DFT-r2SCAN gives Li2MoO4 (lithium molybdate) (space group I-4) a magnetic moment of 0.00 μ_B/atom. DFT-r2SCAN predicts that LiNiO2 (lithium nickel oxide) (space group P-1) has a formation energy from the elements of -1.51 eV atom⁻¹. In experiments on LiNiO2 (R-3m), the formation enthalpy is -593.2 kJ/mol, or -1.537 eV/atom (powder, 298 K, high-temperature oxide melt drop solution calorimetry). r2SCAN+U gives ZnFeGaO4 (space group Imma) a magnetic moment of 0.00 μ_B/atom. DFT-r2SCAN gives Cu3Fe2O8 (space group R3m) a magnetic moment of 0.23 μ_B/atom. DFT-r2SCAN gives LiPt2Zn (space group P4/mmm) a magnetic moment of 0.00 μ_B/atom. DFT-r2SCAN predicts that Na4SiS4 (sodium orthothiosilicate) (space group P-42_1c) has a magnetic moment of 0.00 μ_B/atom. DFT-r2SCAN predicts that La4Ge3 (space group I-43d) has a magnetic moment of 0.00 μ_B/atom. r2SCAN+rVV10 gives BaHfSe3 (space group Pnma) a compression modulus of 68 GPa. DFT-r2SCAN predicts that the (311) surface of ZrNbRe2 (space group Fm-3m) has a surface energy per unit area of 3.21 J/m^2. DFT-r2SCAN predicts that the (110) surface plane of TiNbC2 (space group P4/mmm) has a surface energy per unit area of 1.57 J/m^2. DFT-r2SCAN gives V2Be3B (space group P6_3/mmc) an average volume per atom of 8.9 A^3/atom. DFT-r2SCAN predicts that PN2H (space group P212121) has an electronic dielectric constant of 3.53, a lowest zone-centre optical mode frequency of 98 cm-1 and a maximum phonon frequency ω_max at Γ (with NAC) of 3442 cm-1.